* Cd2AsCl(11-20) slab (space group P3m1, #156), 8.8 Å slab: PBE+D3 computed band gap E_g 0.73 eV
* CuPt-ordered GaP0.5As0.5(11-20) slab, 11.8 Å slab: TPSS computed band gap E_g 1.05 eV; vs experimental value: bulk GaP0.5As0.5 (alloy, F-43m): band gap = 2.0 eV (300 K)
* K2BiNbO6 (space group Fm-3m, #225): revTPSS computed band gap E_g 0.48 eV
* low cristobalite (SiO2): HSE06 computed band gap E_g 7.36 eV; vs experimental value: SiO2 (amorphous, fused silica): band gap = 8.9 eV
* GaS, atomically thin sheet: HSE06 computed band gap E_g 3.28 eV
* PbSiC2 (space group P3m1, #156): AM05 computed band gap E_g 0.28 eV
* NaAlSi2O6 jadeite: r²SCAN+rVV10 computed band gap E_g 5.94 eV
* ordered Si0.625Ge0.375 (space group P-43m, #215): LDA computed band gap E_g 0.41 eV